GeSb₂Te₄ (#160) (+1.5% shear, axes [11̄00] and [0001]) was studied in optB88-vdW, where its theoretical smallest direct gap equals 0.283 eV.
Within SevenNet-0 (machine-learned potential), LaGa2Si2 (P-3m1) is found to have a volume of 21 Å³ per atom.
Within r2SCAN meta-GGA, BaMgS₂ (#59) is found to have an electron effective mass of 0.49 electron masses.
Within PBEsol+D3(BJ), C₅H₃I₂N (#42) (pressurized to 1 GPa) is found to have an electron effective mass of 0.72 electron masses.
ordered Cd₀.₂Hg₀.₈Se₀.₄Te₀.₆ (#12) was studied in DFT (PBEsol), where its theoretical band gap equals 0.0 eV.
CaGa₂Bi₂ (#194) was studied in MACE-MPA-0 (machine-learned potential), where its elastic constant C44 equals 17.67 GPa, its Poisson's ratio (Hill average) equals 0.299, its longitudinal speed of sound in a polycrystal equals 3.020 km/s, its transverse speed of sound in a polycrystal equals 1.616 km/s and its elastic Debye temperature equals 171.7 K.
Within DFT-LDA, Sc2Mn3Fe (P63/mmc) is found to have a theoretical band gap of 0.0 eV.
Within DFT (PBEsol), LaAsO₃ (#160) is found to have a lowest optical phonon at the zone centre (negative if imaginary) of 110.9 cm⁻¹, a mean electronic relative permittivity of 3.461, a long-wavelength refractive index (mean over directions) of 1.861 and a birefringence (extraordinary less ordinary index) of -0.086.
TiAu4 (I4/m) was studied in r2SCAN meta-GGA (remark: doubtful: the average over energy may be far from the value at the Fermi level itself, and can even change the other way), where its density of states within about 0.2 eV of the Fermi level equals 0.651 states/eV per atom.
HfW2TaC4 (C2/m) was studied in r2SCAN meta-GGA, where its mean distance from the Hf site to its 6 nearest neighbours equals 2.254 Å.
ordered Mg₀.₅Zn₀.₅Co₂S₄ (#216) (-1% (111) biaxial strain) was studied in DFT (PBEsol), where its energy relative to the unstrained cell equals 2.241 meV/atom and its mean in-plane stress, positive in tension equals -2.149 GPa.
Within MACE-MPA-0 (machine-learned potential), Nb5Pt2 (I4/mmm) (remark: without LO-TO splitting) is found to have a highest zone-center phonon of 211 cm⁻¹.
Within PBEsol+U, TbPdC₂ (#38) (keeping the TbNiC₂ lattice) is found to have a magnetic moment of 1.5 μB per atom.
Cs2KIrO6 (Fm-3m) was studied in DFT (PBEsol), where its Poisson's ratio (Hill average) equals 0.286, its longitudinal speed of sound in a polycrystal equals 3.489 km/s, its transverse speed of sound in a polycrystal equals 1.911 km/s and its elastic Debye temperature equals 242.8 K.
MnVO₄ (#26) was studied in HSE06 hybrid DFT (remark: doubtful), where its theoretical band gap equals 1.0 eV.
Within SevenNet-l3i5 (machine-learned potential), Na₃SeO₄F (#140) is found to have a bulk modulus of 29 GPa.
MnCr₂GeS₆ (#146) (R3 ordered phase, 100% dissimilar pairs) was studied in r2SCAN meta-GGA, where its largest spin moment on one atom equals 4.325 μB.
ordered Mo₀.₅W₀.₅Co₂Ni (#65) (-2.4% (010) biaxial strain) was studied in v2-sregTM, where its density of states within about 0.2 eV of the Fermi level equals 1.099 states/eV per atom.
Ni2AgCu6Sn3 (Imm2) (at 20 GPa) was studied in r2SCAN meta-GGA, where its density of states within about 0.4 eV of the Fermi level equals 0.334 states/eV per atom.
ordered Ti₀.₂₅Zr₀.₇₅SSe (#156) (+1% axial strain in the [11̄00] direction) was studied in r2SCAN+D3(BJ), where its volume equals 23 Å³ per atom.
Co₃FeNi₄ (#8) was studied in EAM (force field) (remark: without LO-TO splitting), where its highest zone-center phonon equals 315 cm⁻¹.
double perovskite NaBa₂O₆I was studied in DFT-LDA, where its volume equals 14 Å³ per atom.
Within r2SCAN meta-GGA, TiO₂ (#180) (P3221 starting geometry) is found to have a volume of 20 Å³ per atom. Experimentally, TiO2 (P42/mnm) has a volume of 10.41 Å³/atom (diffraction).
Bi₂Te₃ (#43) (+2% (100) biaxial strain) was studied in PET-OMat-S (machine-learned potential) (remark: doubtful: it relaxed to a cell whose proportions differ from the given one's by over 8%), where its energy relative to the unstrained cell equals 2.195 meV/atom and its mean in-plane stress, positive in tension equals 0.432 GPa.
Within r2SCAN+rVV10, Ba₃Ta₂CrO₉ (#164) is found to have a theoretical band gap of 0.0 eV.
NiPbH₆ (#166) was studied in PET-OMat-S (machine-learned potential), where its volume equals 9 Å³ per atom.
Within r2SCAN meta-GGA, Mg2Cd2ZnS5 (P1) (P1 order with 55% unlike pairs) is found to have a formation energy of -1.2 eV per atom.
Within r2SCAN meta-GGA, PbZrO₃ (#11) (remark: doubtful) is found to have an electron effective mass of 0.63 electron masses.
Hf₅Bi₄ (#87) (+0.8% (001) biaxial strain) was studied in DFT (PBEsol), where its density of states within about 0.2 eV of the Fermi level equals 0.967 states/eV per atom, its energy relative to the unstrained cell equals 0.856 meV/atom and its mean in-plane stress, positive in tension equals 0.805 GPa.
Within r2SCAN meta-GGA, Nb6MoPd (I4/mmm) is found to have a volume of 17 Å³ per atom.
Within AK13, Ga2SeS (P2/m) (+1% uniaxial strain along [010]) is found to have an electron effective mass of 0.48 electron masses.
Within DFT-LDA, Ag₂HgSiS₂Se₂ (#42) is found to have a volume of 23 Å³ per atom.